Computed values

When rock-salt MnO (Fm-3m) is calculated with optB88-vdW (remark: in its own antiferromagnetic order), the magnetization M is 0.00 Bohr magnetons per atom.

We ran r²SCANh on Sc5Ga3 (P6_3/mcm, No. 193) and found that its magnetization M is 0.00 Bohr magnetons per atom.

When YCo3B2 (P6/mmm, No. 191) is calculated with RPBE, the magnetization M is 0.00 Bohr magnetons per atom.

We ran vdW-DF-cx on V2CAs MAX phase and found that its magnetization M is 0.00 Bohr magnetons per atom.

We ran HSE06+D3 on MoPt2-type VPt2 (remark: in its own antiferromagnetic order) and found that its magnetization M is 0.00 Bohr magnetons per atom.

We ran HSEsol on Zr5Ge3 (P6_3/mcm, No. 193) and found that its magnetization M is 0.00 Bohr magnetons per atom.

We ran LAK on diiron arsenide (P4/nmm, No. 129) (remark: in its own antiferromagnetic order) and found that its magnetization M is 0.00 Bohr magnetons per atom.

We ran r2SCAN on rhombohedral nickel subsulphide and found that its magnetization M is 0.00 Bohr magnetons per atom.

We ran BLYP on CrSi (P213) and found that its magnetization M is 0.28 Bohr magnetons per atom.

When A15 Nb3Au is calculated with revPBE, the magnetization M is 0.00 Bohr magnetons per atom.

When orthopyroxene-type manganese metagermanate is calculated with vdW-DF-cx (remark: in its own antiferromagnetic order), the magnetization M is 0.00 Bohr magnetons per atom.

We ran r²SCANh on pentatitanium trisilicide (P6_3/mcm, No. 193) and found that its magnetization M is 0.00 Bohr magnetons per atom.

When titanium dodecaberyllide (I4/mmm, No. 139) is calculated with revPBE+D3, the magnetization M is 0.00 Bohr magnetons per atom.

When layered LiVO2 (R-3m, No. 166) is calculated with r²SCAN+U (remark: in its own antiferromagnetic order), the magnetization M is 0.00 Bohr magnetons per atom.

We ran r²SCAN+rVV10 on K2FeGe3Se8 (P21) (remark: in its own antiferromagnetic order) and found that its magnetization M is 0.00 Bohr magnetons per atom.

When alpha-samarium metal (R-3m, No. 166) is calculated with MS2 (remark: 4f moments left out), the magnetization M is 0.00 Bohr magnetons per atom.

When caesium manganese bromide (P6_3/mmc, No. 194) is calculated with AM05 (remark: in its own antiferromagnetic order), the magnetization M is 0.00 Bohr magnetons per atom.

As measured, CdCr2Se4 (Fd-3m) has a saturation moment per atom of 0.803 μB (spinel). We ran LDA on spinel cadmium selenochromite (Fd-3m, No. 227) and found that its magnetization M is 0.86 Bohr magnetons per atom.

When CsCl-type cobalt monoaluminide is calculated with PBE0 (remark: in its own antiferromagnetic order), the magnetization M is 0.00 Bohr magnetons per atom.

When ScOs2 (P6_3/mmc, No. 194) is calculated with RPBE, the magnetization M is 0.00 Bohr magnetons per atom.

When millerite (nickel sulphide) is calculated with r²SCAN-L, the magnetization M is 0.00 Bohr magnetons per atom.

When Heusler Pd2TiSn is calculated with B3LYP, the magnetization M is 0.00 Bohr magnetons per atom.

When VCl3 (R-3) is calculated with AM05 (remark: it relaxed far from the starting structure), the magnetization M is 0.50 Bohr magnetons per atom.

When rock-salt thulium(II) telluride (4f electrons in the valence) is calculated with BLYP, the magnetization M is 0.54 Bohr magnetons per atom.

When AlB2-type CrB2 (P6/mmm) is calculated with rVV10 (remark: in its own antiferromagnetic order), the magnetization M is 0.00 Bohr magnetons per atom.

When BaMn2Sb2 (I4/mmm) is calculated with SCAN (remark: in its own antiferromagnetic order), the magnetization M is 0.00 Bohr magnetons per atom.

We ran LAK on B2 LuIr (Pm-3m, No. 221) (remark: in its own antiferromagnetic order) and found that its magnetization M is 0.00 Bohr magnetons per atom.

We ran vdW-DF3-opt2 on T1-pentamolybdenum trisilicide and found that its magnetization M is 0.00 Bohr magnetons per atom.

Experimentally, Ni2MnGa (Fm-3m) has a saturation moment per atom of 1.04 μB. We ran BLYP on Ni2MnGa (Fm-3m) and found that its magnetization M is 1.03 Bohr magnetons per atom.

We ran r²SCAN+rVV10 on Th3P4-type Nd3Te4 (remark: 4f moments left out) and found that its magnetization M is 0.00 Bohr magnetons per atom.

When La3Si2 (P4/mbm, No. 127) is calculated with MS2, the magnetization M is 0.05 Bohr magnetons per atom.

As measured, EuRu4Sb12 (Im-3) has a saturation moment per atom of 0.4294 μB (1.8 K, magnetisation). We ran HSE06 on skutterudite EuRu4Sb12 and found that its magnetization M is 0.41 Bohr magnetons per atom.